Simulation summary

Crystal & Symmetry & Case & Theory & Remark & Result & observed \\
\hline
Hf3ZrN4 & Imm2, No. 44 & - & DFT-PBEsol & - & mean density of states in a window of roughly ±0.2 eV centred on EF 0.246 states/eV per atom & - \\
SnSi4C5 & Imm2, No. 44 & (001) in-plane biaxial strain of -1% & GFN1-xTB (tight binding) & - & calculated direct gap Eg,dir 1.893 eV & - \\
YNbO4 & P-4m2, No. 115 & - & DFT-r2SCAN & - & calculated bandgap 2.1 eV & YNbO4 (C2/c): band gap = 4.4 eV (transmittance) \\
MgCdGe2O4 & P4mm, No. 99 & - & DFT (LDA) & - & theoretical density 5.911 g/cm^3; average nearest-neighbor distance 2.070 Å; unit-cell parameter a 3.030 Å; length of lattice vector c 10.59 Å; average Ge-site bond length (6 nearest neighbors) 2.394 Å & - \\
GaScO3 & R-3c, No. 167 & - & DFT-PBEsol & - & frequency of the lowest Γ-point optical mode (negative values denote imaginary frequencies) -103.7 1/cm & - \\
CdF2 & Pnma & - & DFT-PBE & - & cell volume per atom 13 Å^3/atom & CdF2 (Fm-3m): volume = 13.03 Å³/atom (diffraction) \\
RuPtCu2Al8 & C222 & -2.25% biaxial strain in the (001) plane & DFT-PBE & - & mean density of states in a window of roughly ±0.4 eV centred on EF 0.408 states/eV per atom & - \\
Hf2SeTe3 & P3m1, No. 156 & pressurized to 6 GPa & PBE+D3(BJ) & - & unit-cell parameter a 3.660 Å; length of lattice vector c 12.79 Å; theoretical density 9.163 g/cm^3; average nearest-neighbor distance 2.771 Å; average Hf-site bond length (6 nearest neighbors) 2.791 Å & - \\
RuNiAl2 & P4/mmm & +3% biaxial strain in the (001) plane & DFT-PBEsol & - & mean density of states in a window of roughly ±0.2 eV centred on EF 0.343 states/eV per atom; mean Fermi speed 5.390 10⁵ m/s; energy difference ΔE with respect to the unstrained lattice 22.90 meV atom⁻¹; ⟨σ∥⟩ (tension positive) 9.801 GPa & - \\
VWN2 & Imm2 & -1% uniaxial strain along [100] & DFT-r2SCAN & - & distance from N to its farthest first-shell neighbor 2.135 Å; average lateral strain 0.199 % & - \\
HfV3O8 & P-4m2, No. 115 & - & DFT-PBE & - & largest local spin magnetic moment μ_spin 0.949 μ_B & - \\
EuSrO2 & P2/m & +3.6% uniaxial strain along [001], other dimensions held & PET-OMat-S (machine-learned potential) & - & energy difference ΔE with respect to the unstrained lattice 10.57 meV atom⁻¹; uniaxial tensile stress (negative in compression) 5.315 GPa & - \\
CuFe2Co2Ni7 & P-4m2, No. 115 & sheared by +1.12% between the [110] and [001] axes & MACE-MPA-0 (machine-learned potential) & - & energy difference ΔE with respect to the unstrained lattice 0.575 meV atom⁻¹; shear stress component 1.471 GPa & - \\
BaSc2HfO6 & P4/mmm, No. 123 & - & DFT-r2SCAN & - & electron effective mass m* 0.65 m₀ & - \\
Se & Pbam, No. 55 & - & r²SCAN+D3(BJ) & doubtful & mean Fermi speed 12.01 10⁵ m/s & - \\
Pt3Zn3Sn2 & Pmm2, No. 25 & - & DFT-PBE & - & cell volume per atom 18 Å^3/atom & - \\
Sr2OBr2 & Cmmm, No. 65 & - & DFT-r2SCAN & - & unit-cell parameter a 5.500 Å; unit cell dimension b 13.62 Å; length of lattice vector c 3.568 Å; theoretical density 4.361 g/cm^3; average nearest-neighbor distance 2.796 Å & - \\
Sn2SbS2Br3 & Cmc21 & - & rev-vdW-DF2 & - & theoretical density 4.688 g/cm^3; average nearest-neighbor distance 2.705 Å; unit-cell parameter a 4.122 Å; unit cell dimension b 13.99 Å; length of lattice vector c 16.29 Å; average Br-site bond length (2 nearest neighbors) 2.915 Å & - \\
beta-CrPO4 & Cmcm, No. 63 & (001) in-plane biaxial strain of +1.5% & PBE0 & not the ground state & calculated bandgap 4.3 eV & - \\
HfSe2 & P42/nmc, No. 137 & pressurized to 0.5 GPa & DFT-HSE06 & - & calculated bandgap 0.8 eV & HfSe2 (P-3m1) at ambient pressure: band gap = 1.1 eV \\
cubic perovskite SrNbO3 & Pm-3m & -1.5% uniaxial strain along [110] & PET-OMAD-S (machine-learned potential) & without LO-TO splitting & highest Γ-point phonon frequency 628 1/cm & - \\
SnSi2O6 & C222, No. 21 & keeping the GeSi2O6 lattice & DFT-PBEsol & doubtful & harmonic average of the effective mass of holes over crystal directions 2.113 m₀ & - \\
GaAl4P4As & R3m, No. 160 & pressurized to 8 GPa & r²SCAN+D4 & - & harmonic average of the effective mass of holes over crystal directions 0.360 m₀ & - \\
HgZnTe2 & R3m, No. 160 & - & Stillinger-Weber (force field) & - & cell volume per atom 31 Å^3/atom & - \\